Simulation summary

1. boron nitride in Fmm2, no. 42, +1.5% biaxial strain in the (010) plane, other dimensions held: HSE06@PBE calculated direct gap E<sub>g</sub>,dir 5.829 eV; vs measured: BN (hexagonal layered, P63/mmc): smallest direct gap 6.36 eV (film, 300 K, photocurrent excitation spectroscopy)
2. wurtzite gallium nitride in P6<sub>3</sub>mc, no. 186, +2% biaxial strain in the (0001) plane: HSE06@PBE calculated direct gap E<sub>g</sub>,dir 2.922 eV; vs measured: unstrained GaN (wurtzite, P63mc): band gap 3.4 eV (at Γ)
3. Cd<sub>2</sub>Ga<sub>2</sub>O<sub>5</sub> in P-3m1, no. 164: GW (G0W0 from PBE) calculated direct gap E<sub>g</sub>,dir 1.618 eV
4. In3GaSe4 in P3m1, +1% uniaxial strain along [0001]: PBE0@PBE calculated direct gap E<sub>g</sub>,dir 1.709 eV
5. NaLi<sub>2</sub>Bi<sub>3</sub>S<sub>6</sub> in C2/m, no. 12, +1.5% biaxial strain in the (010) plane: HSE calculated direct gap E<sub>g</sub>,dir 2.142 eV
6. AlB2As3 in Amm2: HSEsol calculated direct gap E<sub>g</sub>,dir 1.285 eV
7. BaCaTi<sub>2</sub>O<sub>6</sub> in Pm, no. 6: revPBE calculated direct gap E<sub>g</sub>,dir 2.273 eV
8. MgCdZn<sub>3</sub>O<sub>5</sub> in R3m, no. 160, +3% biaxial strain in the (10-10) plane, other dimensions held: LDA calculated direct gap E<sub>g</sub>,dir 0.291 eV
9. Cd4SSe2Te in Pm, +1% biaxial strain in the (001) plane: HSE06@PBE calculated direct gap E<sub>g</sub>,dir 1.018 eV
10. PbSi3C4 in Pmm2, on the lattice of SnSi3C4: PBE0 calculated direct gap E<sub>g</sub>,dir 2.655 eV
11. Pb<sub>3</sub>HfTi<sub>2</sub>O<sub>9</sub> in P4/mmm, no. 123: PBEsol0 calculated direct gap E<sub>g</sub>,dir 3.626 eV
12. WO3 in Pm-3m, +1.6% biaxial strain in the (110) plane, other dimensions held: GW (G0W0 from PBE) calculated direct gap E<sub>g</sub>,dir 2.170 eV; vs measured: unstrained WO3 (P21/c): smallest direct gap 3.5 eV (direct optical gap, photoelectrochemical)
13. Ba2PbWO6 in I4/m, on the lattice of Ba2CaWO6: GGA-PBEsol calculated direct gap E<sub>g</sub>,dir 1.440 eV
14. WS2, sheet, +0.5% uniaxial strain along a shortest lattice vector: WC calculated direct gap E<sub>g</sub>,dir 1.769 eV
15. MgHgZnTe3 in Imm2, +1% uniaxial strain along [010]: LDA calculated direct gap E<sub>g</sub>,dir 0.679 eV
16. B1 magnesium oxide, at 1.5 GPa: PBE0@PBE calculated direct gap E<sub>g</sub>,dir 7.405 eV; vs measured: MgO (Fm-3m) at ambient pressure: band gap 7.8 eV